Experimentally, SnSSe (alloy, P-3m1) has a band gap of 1.59 eV (nanostructure, diffuse reflectance). With r2SCANh, we obtain for SnSSe (P3m1) (+1.6% biaxial strain in the (0001) plane) a calculated VBM–CBM gap of 1.24 eV.
With PBE, we obtain for NiPt3Ge2Si2 (Pm) (ε_biax = +3% in the (001) plane) a calculated VBM–CBM gap of 0.00 eV.
Calculations on a sheet of Bi2Sb2SeTe5 with PBE+D3(BJ) yield a calculated VBM–CBM gap of 0.74 eV.
Calculations on ordered Sc0.25Al0.75N (Cm) (ε_biax = -1% in the (100) plane) with PBE yield a calculated VBM–CBM gap of 3.48 eV.
With GW (G₀W₀@PBE), we obtain for LuYO3 (P3m1) (-1% biaxial strain in the (0001) plane) (remark: doubtful: the result may have an error that comes from the set-up or the analysis) a calculated VBM–CBM gap of 4.35 eV.
With HSE03, we obtain for MgSiV2O8 (Amm2) a calculated VBM–CBM gap of 2.04 eV.
With PBE, we obtain for Fe2Co3Au3 (Pmmm) (at 8 GPa) a calculated VBM–CBM gap of 0.00 eV.
Calculations on Sr2TiSnO6 (P4/mmm) with SCAN yield a calculated VBM–CBM gap of 2.36 eV.
With PBEsol, we obtain for the lead hafnium tin oxide Pb2HfSnO6 (P4/m) ((001) plane strained biaxially by -2.25%, remaining dimensions unchanged) a calculated VBM–CBM gap of 2.17 eV.
In experiments on ScN (rock salt, Fm-3m), the band gap is 1.2 eV (ARPES). With PBEsol, we obtain for h-scandium nitride (P6_3/mmc) (wurtzite input cell) a calculated VBM–CBM gap of 0.33 eV.
With r²SCAN, we obtain for lead zirconate (Amm2) (-2% [010] uniaxial strain) a calculated VBM–CBM gap of 3.14 eV.
With TPSS, we obtain for ScAlN2 (R-3m) (-1% biaxial strain in the (11-20) plane) a calculated VBM–CBM gap of 0.74 eV.